{"compound": "CuMnAs", "space_group": "P4/nmm, No. 129", "system": "-3% (001) biaxial strain, out-of-plane dimension fixed", "method": "PBEsol+DMFT", "remark": "not the ground state", "theoretical band gap [eV]": 0.00}
{"compound": "Ce6Ga2ON", "space_group": "Fm-3m", "method": "HSE06", "theoretical band gap [eV]": 0.00}
{"compound": "MgZnO2", "space_group": "C2/m, No. 12", "system": "at p = 10 GPa", "experimental value": "Mg0.5Zn0.5O (alloy): band gap = 4.5 eV (film)", "method": "HSE06", "theoretical band gap [eV]": 4.39}
{"compound": "Cd2HgZn3Te6", "space_group": "P3m1", "method": "revPBE0", "theoretical band gap [eV]": 1.95}
{"compound": "RbLiCl2", "space_group": "P4/nmm, No. 129", "system": "+2.4% strain applied along the [001] axis", "method": "r2SCAN+D3(BJ)", "theoretical band gap [eV]": 5.57}
{"compound": "AuCuBr6", "space_group": "R-3, No. 148", "method": "HISS", "theoretical band gap [eV]": 0.92}
{"compound": "ZrPdCuSn", "space_group": "F-43m, No. 216", "method": "WC", "theoretical band gap [eV]": 0.00}
{"compound": "LaTlSSe", "space_group": "P-6m2", "method": "PBEsol", "theoretical band gap [eV]": 1.55}
{"compound": "SrCa2PbTe4", "space_group": "P2/m, No. 10", "method": "evGW@r2SCAN", "theoretical band gap [eV]": 3.13}
{"compound": "Ga5AsSb4", "space_group": "Cm, No. 8", "experimental value": "GaAs0.2Sb0.8 (alloy, F-43m): band gap = 0.68 eV (polycrystal, 300 K, optical)", "method": "HSE06", "theoretical band gap [eV]": 0.67}
{"compound": "Al5Sb3O3", "space_group": "Pmm2, No. 25", "method": "HSE06", "theoretical band gap [eV]": 0.00}
{"compound": "NaF2", "space_group": "C2/m, No. 12", "method": "HSE06", "theoretical band gap [eV]": 2.25}
{"compound": "CaO2", "space_group": "Cmcm, No. 63", "method": "HSE06", "theoretical band gap [eV]": 4.37}
{"compound": "La3CuSnSe7", "space_group": "P63", "system": "+2.4% biaxial strain in the (0001) plane", "method": "HISS", "theoretical band gap [eV]": 2.66}
{"compound": "ZrPd6Sb", "space_group": "P4/mmm, No. 123", "method": "HSE06", "theoretical band gap [eV]": 0.00}
{"compound": "ZnAlAsO", "space_group": "Pca2_1, No. 29", "method": "PBEsol0", "theoretical band gap [eV]": 2.14}
{"compound": "LuYO3", "space_group": "P2_1/m, No. 11", "method": "HSE06", "theoretical band gap [eV]": 3.73}
{"compound": "SrNiF6", "space_group": "R-3m", "method": "LDA", "theoretical band gap [eV]": 1.26}
{"compound": "BaZnAg2Ga", "space_group": "I4mm, No. 107", "method": "HSE06", "theoretical band gap [eV]": 0.00}
{"compound": "PbCdBr2I2", "space_group": "C2/m, No. 12", "system": "[010]–[001] shear strain: +3.38%", "method": "HISS", "theoretical band gap [eV]": 3.76}
{"compound": "MnCo2Pb", "space_group": "Fm-3m, No. 225", "method": "r²SCAN", "theoretical band gap [eV]": 0.00}
{"compound": "γ-TaNO", "system": "under biaxial strain of -1.2% in the (100) plane", "experimental value": "unstrained TaNO (C2/m): optical gap = 2.15 eV (roughly, at an unstated temperature)", "method": "HSE06", "theoretical band gap [eV]": 3.47}
{"compound": "Cu2HgGeS3Te", "space_group": "Cm", "method": "HSE12s", "theoretical band gap [eV]": 1.10}
{"compound": "PbNb2O6", "space_group": "C2/m", "method": "DD-PBE0+SOC", "theoretical band gap [eV]": 4.02}
{"compound": "WRh3", "space_group": "P6_3/mmc, No. 194", "method": "HISS", "theoretical band gap [eV]": 0.00}
{"compound": "BaCaSbH", "space_group": "P-6m2, No. 187", "method": "r²SCAN", "theoretical band gap [eV]": 1.37}
{"compound": "BaAg2GeSSe3", "space_group": "P1, No. 1", "system": "+2% strain applied along the [100] axis", "method": "CAM-B3LYP", "theoretical band gap [eV]": 3.78}
{"compound": "ZnIn2TiO6", "space_group": "R3, No. 146", "system": "uniaxial [0001] strain of -4.5%, laterally clamped", "method": "r²SCAN", "theoretical band gap [eV]": 2.90}
{"compound": "MgZnCd2Se4", "space_group": "Cm", "method": "DD-RSH-CAM", "theoretical band gap [eV]": 2.60}
{"compound": "Be", "space_group": "P63/mmc", "system": "+3.6% shear strain between [0001] and [11-20]", "experimental value": "unstrained Be (P63/mmc): band gap = 0 eV (a metal, no gap)", "method": "HSE06", "theoretical band gap [eV]": 0.00}
{"compound": "orthorhombic MgGeN2", "space_group": "Pna2_1, No. 33", "experimental value": "MgGeN2 (Pna21): band gap = 4.28 eV (film, optical transmittance)", "method": "r2SCAN+D3(BJ)-ATM", "theoretical band gap [eV]": 3.35}
{"compound": "KNaMg2Si4O10F2", "space_group": "C2/m", "method": "B3LYP", "theoretical band gap [eV]": 7.35}